crystal; symmetry; system; method; remark; result; expt.
Hg6S2SeTe3; C2/m; -; PET-OMat-S (machine-learned potential); -; lowest optical phonon at the zone centre (negative if imaginary) -93.75 cm⁻¹; -
SrHfS₃; R-3, No. 148; -; r²SCAN; -; energy of formation -2.07 eV/atom; -
1T-TiS₂; -; uniaxial strain ε = +1% along [0001]; HSE06+D3(BJ); -; computed band gap 0.58 eV; unstrained TiS2 (1T, P-3m1): band gap = 0.17 eV
LaYNi₂Ge₄; Amm2, No. 38; +0.75% equibiaxial strain in (001); r²SCAN; -; "density of states within about 0.2 eV of the Fermi level 0.426 states/eV per atom; energy relative to the unstrained cell 0.827 meV/atom; mean in-plane stress, positive in tension 1.044 GPa"; -
dhcp Pd; -; -; MEAM (force field); -; "shear modulus (Hill average) 51.72 GPa; Young's modulus (Hill average) 142.6 GPa; elastic constant C11 277.0 GPa; elastic constant C12 170.7 GPa; elastic constant C13 144.0 GPa; elastic constant C33 289.5 GPa"; "Pd (Fm-3m): Young's modulus = 117 GPa (cold worked); Pd (fcc, Fm-3m): shear modulus = 50 GPa (293 K)"
Mn₁₃Fe₃; Amm2, No. 38; +2.4% equibiaxial strain in (100); r²SCAN; doubtful: it relaxed to a cell whose proportions differ from the given one's by over 8%; "density of states within about 0.4 eV of the Fermi level 0.724 states/eV per atom; spin polarisation near the Fermi level -54.77 %; largest spin moment on one atom 3.809 μB; energy relative to the unstrained cell 1.228 meV/atom; mean in-plane stress, positive in tension -1.066 GPa"; -
Se₂S; P2₁, No. 4; -; HSE06+D3; doubtful: it relaxed to a cell whose proportions differ from the given one's by over 8%; computed band gap 2.62 eV; -
Sc₄PtPd₂Zn; R-3m, No. 166; -; HISS+SOC; -; computed band gap 0.00 eV; -
alpha-Mg₂V₂O₇; -; uniaxial strain ε = -1% along [010]; HSE06; -; volume 11.7 Å³/atom; unstrained Mg2V2O7 (P21/c): volume = 11.74 Å³/atom (diffraction)
Cs₂Hg₂Br₂I₃Cl; Pm, No. 6; uniaxial strain ε = -1.6% along [001]; SOGGA; -; computed smallest direct gap 2.177 eV; -
K₆Na₆BiAs₃; Cm, No. 8; -; r²SCAN; -; volume 32.1 Å³/atom; -
KCo₂S₂; I4/mmm, No. 139; -; WC; doubtful: the result may owe much to the strain of another method's geometry; net moment 0.87 μB/atom; -
orthorhombic MnCoSi; Pnma; +2% biaxial strain in the (001) plane; optB88-vdW; -; "density of states within about 0.4 eV of the Fermi level 0.694 states/eV per atom; spin polarisation near the Fermi level -20.62 %; largest spin moment on one atom 2.901 μB"; unstrained MnCoSi (Pnma): ordered moment = 2.2 μB (powder, for Mn, neutron diffraction)
cubic double perovskite Sr₂AlTaO₆; -; uniaxial strain ε = +2% along [110]; HSE06; -; "computed smallest direct gap 4.698 eV; median energy of the optical transitions 10.54 eV"; -
GaB₂As₂Sb; Imm2, No. 44; -; PBEsol; -; energy of formation 0.15 eV/atom; -
Y₄HfRh₅; P4/mmm, No. 123; -; PET-OMat-S (machine-learned potential); -; energy of formation -0.85 eV/atom; -
ZnPb₃S₄; R-3m, No. 166; -; PBEsol; -; volume 23.0 Å³/atom; -
Sr₃NiPtO₆; R-3c, No. 167; -; PBEsol+DMFT; -; "largest lasting moment of a d shell in the paramagnet 1.911 μB; largest instantaneous moment of a d shell 1.938 μB"; -
Sr2Cu2GaGe3; Amm2; -; PBEsol; without LO-TO splitting; top optical phonon 228 cm-1; -
SrSbAsO₆; P312, No. 149; [1-100]–[0001] shear strain: +1.5%; DD-RSH-CAM; -; computed band gap 6.90 eV; -
Sc₂Al₃BN₆; R3, No. 146; +1% equibiaxial strain in (0001); PBEsol; -; strain normal to the (0001) plane -1.090 %; -
CuMo8; I4/mmm; +1.5% uniaxial strain along [110]; PBEsol; -; "density of states within about 0.2 eV of the Fermi level 0.781 states/eV per atom; energy relative to the unstrained cell 2.271 meV/atom; uniaxial stress, positive in tension 3.335 GPa"; -
Ta₂Re₄Mo; C2/m, No. 12; -; r²SCAN; -; "density of states within about 0.2 eV of the Fermi level 0.676 states/eV per atom; shear modulus (Hill average) 150.8 GPa; Young's modulus (Hill average) 389.8 GPa; Poisson's ratio (Hill average) 0.292; longitudinal speed of sound in a polycrystal 5.318 km/s; transverse speed of sound in a polycrystal 2.880 km/s"; -
W₂RuCo₃; R-3m, No. 166; cell parameters taken from Nb₂RuCo₃; TM; -; "density of states within about 0.2 eV of the Fermi level 1.067 states/eV per atom; spin polarisation near the Fermi level -18.79 %; largest spin moment on one atom 1.310 μB"; -